DFT results

Q: What does r²SCAN give for Rh3OsW2 (P2/c, #13)?
A: The square root of the Fermi-surface average of v_F² is 4.37 10⁵ m/s.

Q: What does r²SCAN give for Hf2Lu4C5 (C2/m, #12)?
A: The atomic volume is 15.5 Å³ per atom.

Experimentally, FeGe (P213) has a volume of 12.89 Å³/atom (diffraction).
Q: What does r²SCAN give for B20 FeGe (P213, #198)?
A: The atomic volume is 13.2 Å³ per atom.

Q: What does HSE give for BeGa2SnP4 (I-4)?
A: The theoretical min. direct gap is 2.11 eV.

Q: What does r²SCAN give for Ta4MnSi3 (I4/mcm)?
A: The shear modulus is 128 GPa and the modulus of elasticity in tension is 319 GPa.

Task: estimate the rev-vdW-DF2 result for Zr2N3H2 (R-3m, #166).
Answer: net spin moment 0.00 μB/atom

Q: What does r²SCAN give for In3As5O12 (I-43m)?
A: The E_f is -1.47 eV per atom.

Q: What does LAK give for Al2Mg23Sr47P48 (Pm, #6)?
A: The theoretical band gap is 0.85 eV.

Q: What does band alignment in G0W0 (on r²SCAN's bands) give for Ac2SiO4Te(010) (Pbcm, #57)?
A: The IP (G0W0, most stable surface) is 6.07 eV and the depth of the G0W0 quasiparticle conduction band edge below the vacuum level is 1.87 eV.

Task: estimate the r²SCAN result for Ca7Cu8MgN8 (I-4m2).
Answer: K0 104 GPa

Q: What does r²SCAN give for Zr6Al4N3 (Cmcm)?
A: The E_f is -1.13 eV per atom.

Q: What does PET-MAD, on structures that it relaxed and DFT didn't give for AgCu4Ce(111) (F-43m, #216) (remark: on the Cu side of (111), nearest to Ce and Cu)?
A: The CH4 dissociation final-state energy EFS (adjacent fragments, ML potential energies and geometries) is 0.71 eV.

Task: estimate the r²SCAN result for SnAu4Pd5 (Cmmm, #65).
Answer: net spin moment 0.00 μB/atom

Q: What does DD-r²SCANH with spin-orbit coupling give for VAg3Se4 (P-43m, #215)?
A: The Eg^dir − Eg (DD-r2SCANH) is 0.26 eV.

Task: estimate the DD-r²SCANH with spin-orbit coupling result for InMg11Se4S8 (P1, #1).
Answer: theoretical band gap 2.02 eV

Q: What does r²SCAN give for ZnTa5(130) (Cmmm, #65)?
A: The surface energy γ is 2.65 J m⁻².